AlB2-type ZrB2 (P6/mmm), +1% biaxial strain in the (10-10) plane / r2SCAN / atomic volume 10 Å^3/atom; vs observed: unstrained ZrB2 (P6/mmm): volume 10.18 Å³/atom (diffraction)
orthorhombic TiSrSi₂O₇ (Cmcm, orthorhombic), uniaxial strain ∥ [001]: +1.5%, transverse dimensions constant / evGW0@r2SCAN / calculated energy gap 7.6 eV
orthorhombic AuKCsAs (Ama2, orthorhombic) / PBEsol / E_f -0.5 eV/atom
trigonal LaH₂I (P3̄m1, trigonal) / DD-r2SCANH / calculated lowest direct bandgap 4.087 eV
orthorhombic SiO₂ (Pbca, orthorhombic) / rigid-ion Morse (force field) / atomic volume 9 Å^3/atom; vs observed: SiO2 (P3221): volume 12.56 Å³/atom (diffraction)
tetragonal MgLi₂GeS₄ (I4̄, tetragonal) / PBEsol / ε∞ (isotropic average) 4.552 / isotropically averaged refractive index n(λ → ∞) 2.134 / linear birefringence (e-ray index minus o-ray index) 0.058
cubic AlIrOsZr (F4̄3m, cubic) / PBEsol (remark: doubtful) / electron effective mass 0.34 m0
Li3ScAs2 (P-3m1) / vdW-DF2 / electronic density of states near the Fermi level (within about 0.2 eV) 0.057 states/eV per atom
MgBe2ZnS4 (P-42m), +1% biaxial strain in the (001) plane / SevenNet-0 (machine-learned potential) / energy difference ΔE with respect to the unstrained lattice 1.166 meV/atom / direction-averaged in-plane stress σip (positive for tension) 1.041 GPa
monoclinic ordered Hf₀.₅Zr₀.₅S₂ (C2/m, monoclinic) / HSE06+D3(BJ) / calculated lowest direct bandgap 1.857 eV
Al3NP2 (P3m1), -2% biaxial strain in the (0001) plane / HSE06 / atomic volume 16 Å^3/atom
trigonal In₃BN₃P (P3m1, trigonal), (112̄0)-plane biaxial strain: +2%, cell clamped out of plane / HISS / calculated energy gap 0.4 eV
cubic TaCsF₃ (Pm3̄m, cubic) / GAM (remark: doubtful: a missing or small moment may come from starting with too little spin, or none) / electronic density of states near the Fermi level (within about 0.4 eV) 1.085 states/eV per atom
cubic Mg₃VSe₄ (P4̄3m, cubic) / PET-OMat-S (machine-learned potential) / lowest ω_opt(Γ) (< 0 if imaginary) 70.46 1/cm
Pt3S2SeOTe2 (Cm) / r2SCAN (remark: doubtful: it relaxed to a cell whose proportions differ from the given one's by over 8%) / isotropic shear modulus μ (Hill approximation) 21.11 GPa / aggregate Young's modulus Y (VRH) 52.07 GPa / maximum phonon frequency at Γ (simulation cell) 399.0 1/cm / Voigt-Reuss-Hill Poisson ratio ν_VRH 0.233 / aggregate compressional wave velocity VP 2.675 km s⁻¹ / aggregate shear-wave velocity VS 1.578 km s⁻¹
tetragonal MnCs₂F₂Cl₄ (I4/mmm, tetragonal) / PBEsol+U / largest atomic spin magnetic moment 3.157 μB
PtNi (R-3m), on the lattice of CuNi / CHGNet 0.3.0 (machine-learned potential) / lowest ω_opt(Γ) (< 0 if imaginary) 104.5 1/cm
rhombohedral PtCo₃Sc₂ (R3̄m, rhombohedral) / PBEsol / E_f -0.6 eV/atom
orthorhombic Cu₅Si (Cmmm, orthorhombic) / PBEsol / E_f -0.1 eV/atom
hexagonal AuNb₄C₂S (P6̄m2, hexagonal) / MACE-MPA-0 (machine-learned potential) / elastic stiffness constant C44 78.95 GPa / Voigt-Reuss-Hill Poisson ratio ν_VRH 0.303 / aggregate compressional wave velocity VP 5.434 km s⁻¹ / aggregate shear-wave velocity VS 2.887 km s⁻¹ / θD from the mean sound velocity 392.7 K
trigonal Mg₆CaBa₂Sb₆ (P3̄1m, trigonal) / HSE06 / calculated energy gap 1.4 eV
monoclinic Cd₆TeSe₅ (Cm, monoclinic) / PET-OMat-S (machine-learned potential) / E_f -0.6 eV/atom
tetragonal NbLa₂AsO₈ (I4̄m2, tetragonal), +1% equibiaxial strain in (100) / revM11 / calculated lowest direct bandgap 11.66 eV
monoclinic V₂SnO₆ (C2/c, monoclinic) / HISS+SOC / calculated lowest direct bandgap 1.495 eV / hole effective mass (harmonic mean over directions) 0.642 m0
tetragonal AgCuSb (P4/nmm, tetragonal) / PBEsol / electronic density of states near the Fermi level (within about 0.2 eV) 0.350 states/eV per atom / isotropic shear modulus μ (Hill approximation) 26.60 GPa / aggregate Young's modulus Y (VRH) 73.32 GPa / elastic stiffness constant C11 124.0 GPa / elastic stiffness constant C12 75.93 GPa / elastic stiffness constant C13 90.19 GPa
tetragonal ordered Hf₀.₅Ti₁.₅P (I4mm, tetragonal) / AM05 / atomic volume 15 Å^3/atom
rhombohedral BaB₂PbO₆ (R3̄, rhombohedral), (101̄0)-plane biaxial strain: +3%, cell clamped out of plane / PBEsol / static dielectric constant 14
tetragonal CuTa₂Hf (P4/mmm, tetragonal) / HISS / electronic density of states near the Fermi level (within about 0.4 eV) 0.717 states/eV per atom / maximum phonon frequency at Γ (simulation cell) 186.2 1/cm
Hf4Mn (I4/m) / r2SCAN / mass density 12.97 g/cm3 / avg. NN distance rNN 2.716 Å / unit-cell edge length a 7.805 Å / cell length c 3.231 Å / average nearest-neighbor distance at the 14-coordinate Hf site 3.179 Å
rhombohedral ordered SnSe₀.₇₅Te₀.₂₅ (R3̄m, rhombohedral), +1.5% equibiaxial strain in (0001) / PBEsol / energy difference ΔE with respect to the unstrained lattice 2.861 meV/atom / direction-averaged in-plane stress σip (positive for tension) 1.107 GPa
orthorhombic AlWMo (Cmcm, orthorhombic) / HSE06 / calculated energy gap 0.0 eV
Mg2Zn5STe6 (R3m) / LC-ωPBE+SOC / calculated lowest direct bandgap 5.746 eV